## θ-Al₂O₃ in C2/m, (100) surface plane, 11.6 Å slab
PBE results
electron affinity: 2.6 eV
expt.: Al2O3 (amorphous): electron affinity = 3 eV

## ordered Mo₀.₅W₀.₅S₂ in C2/m, ultrathin sheet, 1L
r2SCAN results
remark: doubtful: it includes the strain energy of another functional's geometry
formation energy: -1.0 eV per atom

## ordered InP₀.₆As₀.₄ in Cm
PBE+D3(BJ) results
remark: doubtful: the gap is so narrow that the bands may be crossed or inverted
computed band gap: 0.1 eV
expt.: InP0.6As0.4 (alloy, F-43m): band gap = 0.93 eV (film, 4 K, photoluminescence)

## Mo₂S₃Se₃W in Cm, ultrathin sheet, layer count 2
r²SCAN+D3(BJ) results
electron effective mass: 0.46 electron masses

## NZr in P6₃/mmc, neutral vacant Zr site (Vac_Zr), 36-atom supercell
LDA results
density of states within about 0.4 eV of the Fermi level: 0.276 states/eV per atom

## Cd₃Hg₃S₃SeTe₂ in P31m
PET-OMAD-S+D3(BJ) (machine-learned potential) results
volume: 28 Å³ per atom

## IrO₄Ti in Cmmm, (010) surface plane, 12.9 Å slab
PBEsol results
work function: 5.8 eV

## moganite (O₂Si), (001) surface plane, 13.7 Å slab
HSE06@PBE results
electron affinity: 4.1 eV
expt.: O2Si (amorphous): electron affinity = 0.9 eV (298 K)